{"compound": "Hf2IrNi", "space_group": "P4/mmm", "method": "MACE-MPA-0 (machine-learned potential)", "elastic stiffness constant C44 [GPa]": 49.65, "ν_VRH": 0.415, "longitudinal sound velocity vl (polycrystalline) [km/s]": 3.655, "polycrystalline transverse sound velocity [km/s]": 1.394, "Debye temperature from elastic constants [K]": 183.3}
{"compound": "GaAlBi2", "space_group": "P-4m2", "system": "on the lattice of GaAlSb2", "method": "DFT-PBE", "remark": "doubtful", "elastic stiffness constant C44 [GPa]": 22.28, "ν_VRH": 0.365, "longitudinal sound velocity vl (polycrystalline) [km/s]": 3.388, "polycrystalline transverse sound velocity [km/s]": 1.562, "Debye temperature from elastic constants [K]": 168.3}
{"compound": "Ga2PSb", "space_group": "P-4m2", "method": "optB88-vdW", "elastic stiffness constant C44 [GPa]": 42.23, "ν_VRH": 0.233, "theoretical Vickers hardness (Hv, empirical model) [GPa]": 5.185, "longitudinal sound velocity vl (polycrystalline) [km/s]": 4.569, "polycrystalline transverse sound velocity [km/s]": 2.697, "Debye temperature from elastic constants [K]": 301.5}
{"compound": "Fe₆PtAu", "space_group": "P4/mmm", "method": "MACE-MPA-0 (machine-learned potential)", "elastic stiffness constant C44 [GPa]": 89.69}
{"compound": "Sc₂CS", "space_group": "R3m", "method": "PET-MAD-S 1.6 (machine-learned potential)", "elastic stiffness constant C44 [GPa]": 9.86}
{"compound": "BaCrO₃", "space_group": "Pm3̄m", "system": "on the lattice of BaMoO3", "method": "DFT-r2SCAN", "elastic stiffness constant C44 [GPa]": 112.2, "largest single-site spin moment (m_max) [μ_B]": 2.234, "ν_VRH": 0.295}
{"compound": "AuCuSn₂", "space_group": "P3̄m1", "method": "MACE-MPA-0 (machine-learned potential)", "elastic stiffness constant C44 [GPa]": 22.47}
{"compound": "chalcopyrite cadmium tin diarsenide", "method": "DFT-r2SCAN", "elastic stiffness constant C44 [GPa]": 35.12, "ν_VRH": 0.300, "longitudinal sound velocity vl (polycrystalline) [km/s]": 4.020, "polycrystalline transverse sound velocity [km/s]": 2.150, "Debye temperature from elastic constants [K]": 234.3, "experiment": "transverse speed of sound 2.06 km/s, Debye temperature 228 K (chalcopyrite, ceramic, calorimetric, heat capacity)"}
{"compound": "Ga₃AsSb₂", "space_group": "I4̄m2", "method": "DFT (LDA)", "remark": "doubtful", "elastic stiffness constant C44 [GPa]": 41.70, "ν_VRH": 0.270, "theoretical Vickers hardness (Hv, empirical model) [GPa]": 4.912, "longitudinal sound velocity vl (polycrystalline) [km/s]": 4.276, "polycrystalline transverse sound velocity [km/s]": 2.400, "Debye temperature from elastic constants [K]": 268.9}
{"compound": "dhcp aluminium", "system": "started as P63/mmc", "method": "EAM (force field)", "elastic stiffness constant C44 [GPa]": 18.96, "ν_VRH": 0.339, "longitudinal sound velocity vl (polycrystalline) [km/s]": 6.292, "polycrystalline transverse sound velocity [km/s]": 3.106, "Debye temperature from elastic constants [K]": 406.8, "experiment": "Al (Fm-3m): Poisson's ratio 0.33 (cast), longitudinal speed of sound 6300 m/s (mean value), transverse speed of sound 3.08 km/s (293 K, isotropic solid); Al (fcc, Fm-3m): Debye temperature 398 K"}
{"compound": "Janus SnSSe", "space_group": "P3m1", "method": "PET-OMat-S+D3(BJ) (machine-learned potential)", "elastic stiffness constant C44 [GPa]": 9.20, "ν_VRH": 0.264}
{"compound": "Cu2ScGaO4", "space_group": "P-3m1", "method": "MACE-MPA-0 (machine-learned potential)", "elastic stiffness constant C44 [GPa]": 25.57, "ν_VRH": 0.344, "longitudinal sound velocity vl (polycrystalline) [km/s]": 6.119, "polycrystalline transverse sound velocity [km/s]": 2.984, "Debye temperature from elastic constants [K]": 431.0}
{"compound": "InGa₃As₄", "space_group": "P4̄m2", "method": "DFT-PBEsol", "elastic stiffness constant C44 [GPa]": 46.24, "ν_VRH": 0.257, "theoretical Vickers hardness (Hv, empirical model) [GPa]": 5.555, "longitudinal sound velocity vl (polycrystalline) [km/s]": 4.566, "polycrystalline transverse sound velocity [km/s]": 2.612, "Debye temperature from elastic constants [K]": 299.5}
{"compound": "PtHf₄C₄Sn", "space_group": "P3m1", "method": "PET-OMat-S (machine-learned potential)", "elastic stiffness constant C44 [GPa]": 22.29, "ν_VRH": 0.392, "longitudinal sound velocity vl (polycrystalline) [km/s]": 4.046, "polycrystalline transverse sound velocity [km/s]": 1.704, "Debye temperature from elastic constants [K]": 220.1}
{"compound": "HfZrSnSe₆", "space_group": "P3m1", "method": "SevenNet-0 (machine-learned potential)", "elastic stiffness constant C44 [GPa]": 19.29, "ν_VRH": 0.382, "longitudinal sound velocity vl (polycrystalline) [km/s]": 3.565, "polycrystalline transverse sound velocity [km/s]": 1.558, "Debye temperature from elastic constants [K]": 179.5}
{"compound": "caesium magnesium chloride", "space_group": "R3̄m", "method": "SevenNet-0 (machine-learned potential)", "elastic stiffness constant C44 [GPa]": 7.76, "ν_VRH": 0.299, "longitudinal sound velocity vl (polycrystalline) [km/s]": 3.246, "polycrystalline transverse sound velocity [km/s]": 1.737, "Debye temperature from elastic constants [K]": 188.4}